Simulation summary

monoclinic Cu2SiS3 (space group Cc) / DFT-LDA / calculated bandgap energy: 1.16 eV [experimental value: band gap = 2.56 eV (powder)]